LiFeF₄ (P2/c, #13)
functional: r²SCAN+U
maximum on-site magnetic moment: 4.01 μ_B
volume magnetization μ_0M: 0.00 T
ferromagnetic stabilization energy relative to the lowest competing magnetic order: -11 meV per magnetic atom

FeZrF₆ (C2/m, #12)
functional: r²SCAN
maximum on-site magnetic moment: 3.45 μ_B
volume magnetization μ_0M: 0.00 T
ferromagnetic stabilization energy relative to the lowest competing magnetic order: -2 meV per magnetic atom

NaVO₂ (P6₃/mmc, #194)
functional: r²SCAN
maximum on-site magnetic moment: 1.46 μ_B
volume magnetization μ_0M: 0.00 T
ferromagnetic stabilization energy relative to the lowest competing magnetic order: -51 meV per magnetic atom
observed: NaVO2 (C2/m): ordered moment = 0.98 μB (powder, for V)

K₂Cu₂NiO₄ (C2/m, #12)
functional: r²SCAN
maximum on-site magnetic moment: 0.51 μ_B
volume magnetization μ_0M: 0.00 T
ferromagnetic stabilization energy relative to the lowest competing magnetic order: -132 meV per magnetic atom

U₁₀Si₉ (C2/m, #12)
functional: r²SCAN
maximum on-site magnetic moment: 0.73 μ_B
volume magnetization μ_0M: 0.00 T
Fermi-level spin polarization magnitude: 0.0 %
ferromagnetic stabilization energy relative to the lowest competing magnetic order: -6 meV per magnetic atom

Na₃Cu(PO₄)₂ (C2/m, #12)
functional: r²SCAN
maximum on-site magnetic moment: 1.04 μ_B
volume magnetization μ_0M: 0.00 T
ferromagnetic stabilization energy relative to the lowest competing magnetic order: -15 meV per magnetic atom

perovskite YCrO₃
functional: PBE
maximum on-site magnetic moment: 2.25 μ_B
volume magnetization μ_0M: 0.00 T
ferromagnetic stabilization energy relative to the lowest competing magnetic order: -42 meV per magnetic atom
observed: ordered moment = 2.45 μB (orthorhombic perovskite, for Cr, 12 K, neutron powder diffraction)

RbEu₂Ta₃O₁₀ (P4/mmm, #123)
functional: r²SCAN
remark: the magnetic order is undecided
maximum on-site magnetic moment: 6.69 μ_B
volume magnetization μ_0M: 0.00 T
Fermi-level spin polarization magnitude: 0.0 %
ferromagnetic stabilization energy relative to the lowest competing magnetic order: -2 meV per magnetic atom

Li₃RuZn₂ (P4/mmm, #123)
functional: r²SCAN
maximum on-site magnetic moment: 0.41 μ_B
volume magnetization μ_0M: 0.00 T
Fermi-level spin polarization magnitude: 0.0 %
ferromagnetic stabilization energy relative to the lowest competing magnetic order: -1 meV per magnetic atom

Ba3Nb2Mo2O13 (I4/mmm)
functional: r²SCAN
maximum on-site magnetic moment: 0.29 μ_B
volume magnetization μ_0M: 0.02 T
Fermi-level spin polarization magnitude: 27 %
ferromagnetic stabilization energy relative to the lowest competing magnetic order: -22 meV per magnetic atom

Na2CrMn3As3 (C2/c)
functional: r²SCAN
maximum on-site magnetic moment: 3.95 μ_B
volume magnetization μ_0M: 0.00 T
ferromagnetic stabilization energy relative to the lowest competing magnetic order: -412 meV per magnetic atom

SrMnCuGe₂ (P4₂/mmc, #131)
functional: r²SCAN
maximum on-site magnetic moment: 3.74 μ_B
volume magnetization μ_0M: 0.00 T
Fermi-level spin polarization magnitude: 0.0 %
ferromagnetic stabilization energy relative to the lowest competing magnetic order: -83.8 meV per magnetic atom

CsLaIrO₆ (P312, #149)
functional: PBE
maximum on-site magnetic moment: 0.34 μ_B
volume magnetization μ_0M: 0.00 T
ferromagnetic stabilization energy relative to the lowest competing magnetic order: -3 meV per magnetic atom

C1b MnNiSb
functional: r²SCAN+rVV10
maximum on-site magnetic moment: 3.86 μ_B
volume magnetization μ_0M: 0.93 T
Fermi-level spin polarization magnitude: 58 %
ferromagnetic stabilization energy relative to the lowest competing magnetic order: 169.8 meV per magnetic atom
observed: ordered moment = 3.85 μB (for Mn, XMCD sum rules), saturation magnetisation = 0.842 T (C1_b half-Heusler)

RbCrS (P4/nmm, #129)
functional: r²SCAN
maximum on-site magnetic moment: 3.36 μ_B
volume magnetization μ_0M: 0.00 T
Fermi-level spin polarization magnitude: 0.0 %
ferromagnetic stabilization energy relative to the lowest competing magnetic order: -515 meV per magnetic atom

CrTiO₃(OH) (Pmc2₁, #26)
functional: r²SCAN+U
maximum on-site magnetic moment: 2.39 μ_B
volume magnetization μ_0M: 0.00 T
ferromagnetic stabilization energy relative to the lowest competing magnetic order: -6 meV per magnetic atom